## LiAg (space group Pm-3m), on the lattice of LiPt
DFT (PBE) results
Poisson's ratio (Voigt–Reuss–Hill average): 0.364
longitudinal wave velocity of the polycrystalline aggregate: 4.551 km s⁻¹
S-wave velocity of the polycrystalline material: 2.107 km s⁻¹
Debye characteristic temperature from elastic data: 301.8 K

## InTe (space group P-6m2), (0001) plane strained biaxially by +0.75%
PBE+D3(BJ) results
remark: doubtful: the gap is so narrow that the bands may be crossed or inverted
computed bandgap: 0.08 eV
experiment: unstrained InTe (I4/mcm): band gap = 0.22 eV (polycrystal, optical absorption)

## YInN2 (space group P4/nmm), (001) plane strained biaxially by +0.75%
DFT (PBE) results
strain along the (001) plane normal: -0.576 %

## Ti4NbN5 (space group I4/m)
vdW-DF-cx results
computed bandgap: 0.00 eV

## SrTiO3 (space group Amm2)
LDA (VWN) results
remark: doubtful: it includes the strain energy of another functional's geometry
relative total energy (R3m phase taken as zero): -0.15 meV per atom

## IrCo3 (space group P-6m2), (0001) plane strained biaxially by -2%
DFT-LDA results
magnetic moment per atom: 1.10 Bohr magnetons per atom

## ordered Ru2Ge0.5Si0.5 (space group P-6m2)
DFT (PBEsol) results
volume: 13.4 Å3/atom

## HfZrSi2O8 (space group I-4m2)
HSE06@PBE results
computed Eg^dir: 7.229 eV

## TiNi2Au (space group Fm-3m)
DFT (PBEsol) results
cell parameter a: 5.938 Å
mass per unit volume: 11.49 g/cm^3
nearest-neighbor distance averaged over all atoms: 2.571 Å

## monoclinic InSe (space group C2/m), (010) plane strained biaxially by +1.5%
PBE+D3 results
remark: doubtful: it relaxed to a cell whose proportions differ from the given one's by over 8%
computed Eg^dir: 1.193 eV
experiment: unstrained InSe (rhombohedral, R3m): smallest direct gap = 1.35 eV

## ScAl5N6 (space group P3m1)
DFT (PBEsol) results
volume: 11.1 Å3/atom

## MnFeCo2Ni4 (space group Pmm2), applied [010]–[001] shear of +4.5%
PET-OMat-S (machine-learned potential) results
strain energy per atom: 9.223 meV per atom
τ: 5.926 GPa

## cubic perovskite LaFeO3, under 2 GPa pressure
SCAN results
mean density of states in a window of roughly ±0.2 eV centred on EF: 0.305 states/eV per atom
DOS spin polarization near EF: -36.86 %
maximum local spin moment: 3.604 μ_B
experiment: LaFeO3 (Pnma) at ambient pressure: ordered moment = 4.65 μB (for Fe, 43 K, neutron powder diffraction)

## Sr2TiNbO6 (space group P4/mmm), applied [110]–[001] shear of +4.5%
DFT (PBEsol) results
mean density of states in a window of roughly ±0.2 eV centred on EF: 0.189 states/eV per atom
strain energy per atom: 6.792 meV per atom
τ: 3.907 GPa

## Sr2HfSnO6 (space group I4/m)
vdW-DF results
remark: doubtful
electron band mass: 0.40 mₑ

## zinc-blende NbN (space group F-43m)
DFT (PBE) results
E_form: -0.95 eV atom⁻¹
experiment: NbN (hexagonal): formation enthalpy = -55.9 kcal/mol (298 K)

## MnTiO4 (space group Cmmm)
DFT-LDA results
magnetic moment per atom: 0.00 Bohr magnetons per atom

## Mn2SbCl (space group P3m1)
MACE-MPA-0 (machine-learned potential) results
remark: doubtful: it relaxed to a cell whose proportions differ from the given one's by over 8%
elastic constant C11: 8.06 GPa
elastic constant C12: 45.28 GPa
elastic constant C13: 23.80 GPa
elastic constant C33: 44.71 GPa
elastic constant C44: 9.58 GPa

## Na2NbNO6 (space group R32), under 7.5 GPa pressure
HSE06@PBE results
computed Eg^dir: 3.654 eV

## Ta3Al5 (space group P4/mmm)
DFT (PBE) results
remark: without LO-TO splitting
top zone-centre optical mode: 314 cm^-1

## Ta2WC3 (space group P-3m1)
DFT (PBE) results
E_form: -0.35 eV atom⁻¹

## NiPdRh4S8 (space group F-43m)
DFT (PBEsol) results
mean density of states in a window of roughly ±0.4 eV centred on EF: 0.621 states/eV per atom

## Sn2GeSe3 (space group P-3m1)
PET-OMat-S (machine-learned potential) results
E_form: -0.35 eV atom⁻¹

## L12 Cu3Au
PET-OMat-S (machine-learned potential) results
volume: 13.4 Å3/atom
experiment: volume = 13.08 Å³/atom (diffraction)